Simulation summary

* ErNi2P2 in I4/mmm: r²SCAN enthalpy of formation -1.1 eV per atom
* CsNaPd4As4 in Pmc21: r²SCAN enthalpy of formation -0.5 eV per atom
* Sm2Bi4O9 in Ibam: r²SCAN enthalpy of formation -2.1 eV per atom
* HfBrCl in P-3m1: HSE06+D3 enthalpy of formation -1.5 eV per atom
* Lu3InSe6 in R-3: GGA-PBEsol enthalpy of formation -1.4 eV per atom
* CoSn17Se35F in Cm: r2SCAN+rVV10 enthalpy of formation -0.5 eV per atom
* half-Heusler ZrNiSi: r²SCAN enthalpy of formation -0.9 eV per atom
* Na8O3(O2) in Cmmm: r²SCAN enthalpy of formation -1.3 eV per atom
* Zr2InN in P63/mmc: r2SCAN+rVV10 enthalpy of formation -1.3 eV per atom
* BaPbTe2 in R-3m: r2SCAN+rVV10 enthalpy of formation -1.3 eV per atom
* NpPd2Ge2 in I4/mmm: r²SCAN enthalpy of formation -0.7 eV per atom
* Li2SnSe3 in Cc: r2SCAN+rVV10 enthalpy of formation -0.9 eV per atom
* Tl2Cu2GeS4 in Ibam: HSE06+D3 enthalpy of formation -0.4 eV per atom
* L10 iron palladium in P4/mmm: r²SCAN enthalpy of formation -0.1 eV per atom
* NaVO2(OH)2 in Pbcn: r²SCAN enthalpy of formation -1.9 eV per atom
* BiRhF8 in P-1: r2SCAN+rVV10 enthalpy of formation -1.9 eV per atom
* LiSiON in P42/m: r²SCAN enthalpy of formation -2.0 eV per atom
* hafnium tin carbide MAX phase in P63/mmc: r²SCAN enthalpy of formation -0.8 eV per atom
* BaRuP in P4/nmm: r2SCAN+rVV10 enthalpy of formation -1.0 eV per atom
* RhCu6Au in Cmmm: r²SCAN enthalpy of formation 0.0 eV per atom
* alpha-quartz germanium dioxide: r2SCAN+rVV10 enthalpy of formation -1.8 eV per atom [experimental value: formation enthalpy -550 kJ/mol (298 K, thermochemical tables)]
* L21 Ni2ZnGe: GGA-PBE enthalpy of formation -0.2 eV per atom
* LaNiSi in I41md: r²SCAN enthalpy of formation -0.7 eV per atom
* Nb2(TeO6)(SeO3)2 in P-1, ISPIN = 1: HSE06+D3 enthalpy of formation -1.5 eV per atom
* NbOBrF2 in P21: r2SCAN+rVV10 enthalpy of formation -2.7 eV per atom
* NaBaH3 in Pnma: r²SCAN enthalpy of formation -0.5 eV per atom
* neodymium orthoborate in P21/m: r²SCAN enthalpy of formation -3.3 eV per atom
* Na2HfPtSb2 in P-4m2: r2SCAN+rVV10 enthalpy of formation -0.6 eV per atom
* Sc4O5S in P-3m1: r²SCAN enthalpy of formation -3.5 eV per atom
* Li2BaCaH6 in Cm: GGA-PBEsol enthalpy of formation -0.5 eV per atom
* Dion–Jacobson phase CsSr2Nb3O10: r²SCAN enthalpy of formation -3.1 eV per atom
* Eu2BeSiF2 in R3m: HSE06 enthalpy of formation -2.1 eV per atom